{"compound": "ScNb2Si", "space_group": "P4/mmm", "system": "with the lattice vectors of ScNb2Al", "method": "LDA (VWN)", "average DOS within approximately ±0.2 eV of the Fermi level [states/eV per atom]": 0.882}
{"compound": "K4InI3Br2", "space_group": "C2/m", "system": "uniaxial strain ε = +2% along [010]", "method": "WC", "theoretical band gap Eg [eV]": 2.76}
{"compound": "BP", "space_group": "P-6m2", "system": "-2% uniaxial strain along [1-100]", "method": "rVV10", "V/N [A^3/atom]": 16.3, "experiment": "unstrained BP (F-43m): volume = 11.68 Å³/atom (diffraction)"}
{"compound": "TaNb3V4Al4", "space_group": "Pmm2", "method": "r²SCAN", "maximum distance from Al to its first-shell neighbors [Å]": 3.040}
{"compound": "NS2O", "space_group": "P-1", "system": "at 8 GPa", "method": "LDA", "theoretical band gap Eg [eV]": 1.25}
{"compound": "body-centered cubic Ru", "method": "GFN1-xTB (tight binding)", "V/N [A^3/atom]": 15.2, "experiment": "Ru (P63/mmc): volume = 13.55 Å³/atom (diffraction)"}
{"compound": "La2Rh3Pt", "space_group": "R-3m", "method": "r²SCAN", "out-of-plane (c-axis) ρλ product [10⁻¹⁶ Ω m²]": 15.24}
{"compound": "PbSbO2I", "space_group": "I4mm", "method": "GGA-PBEsol", "ΔEf [eV/atom]": -1.20}
{"compound": "HfZr3C4", "space_group": "Cm", "system": "on the lattice of HfZr3B4", "method": "r²SCAN", "theoretical band gap Eg [eV]": 0.00}
{"compound": "CdAt2", "space_group": "R-3m", "method": "HSE06+D3", "lowest Γ-point phonon frequency excluding acoustic modes (imaginary reported as negative) [1/cm]": 35.92}
{"compound": "In3Ga2P4Sb", "space_group": "Cm", "system": "sheared by +1.5% between the [100] and [010] axes", "method": "MACE-MPA-0 (machine-learned potential)", "lowest Γ-point phonon frequency excluding acoustic modes (imaginary reported as negative) [1/cm]": 59.03}
{"compound": "MgZnSeS", "space_group": "P1", "method": "HISS", "theoretical band gap Eg [eV]": 3.43}
{"compound": "Ti2Sn", "space_group": "P6_3/mmc", "system": "at a pressure of 8 GPa", "method": "r²SCAN", "remark": "without LO-TO splitting", "highest optical phonon frequency at Γ [1/cm]": 312}
{"compound": "NaSbF6", "space_group": "R-3", "method": "GGA-PBEsol", "electron effective mass m* [m_e]": 0.95}
{"compound": "ordered Zr3Ga0.5Al0.5", "space_group": "P-6m2", "method": "r²SCAN", "average DOS within approximately ±0.2 eV of the Fermi level [states/eV per atom]": 0.798}
{"compound": "BaHfN2", "space_group": "P4/nmm", "method": "r²SCAN", "remark": "without LO-TO splitting", "highest optical phonon frequency at Γ [1/cm]": 724}
{"compound": "AgAlSe2O8", "space_group": "C2/m", "method": "r²SCAN", "ΔEf [eV/atom]": -1.17}
{"compound": "MgO2", "space_group": "Pa-3", "system": "-0.5% biaxial strain in the (001) plane", "method": "MS-PBEl", "V/N [A^3/atom]": 9.7}
{"compound": "C40 TaSi2", "method": "LDA", "V/N [A^3/atom]": 14.1, "experiment": "volume = 14.47 Å³/atom (diffraction)"}
{"compound": "TaNb2VN4", "space_group": "P3m1", "method": "SCAN", "theoretical band gap Eg [eV]": 0.00}
{"compound": "K2Ca2SbBi", "space_group": "P4mm", "method": "SevenNet-0 (machine-learned potential)", "remark": "without LO-TO splitting", "highest optical phonon frequency at Γ [1/cm]": 164}
{"compound": "In3Ga5Se5S3", "space_group": "P3m1", "system": "at a pressure of 3 GPa", "method": "LAK", "theoretical Eg^dir [eV]": 1.687}
{"compound": "InScGe2O7", "space_group": "C2", "system": "with the lattice vectors of YScGe2O7", "method": "r²SCAN", "εs": 12.0}
{"compound": "RbTlIn2Cl4", "space_group": "P2/m", "system": "(010) biaxial strain, ε = +1.2%", "method": "PET-OMAD-S (machine-learned potential)", "V/N [A^3/atom]": 32.4}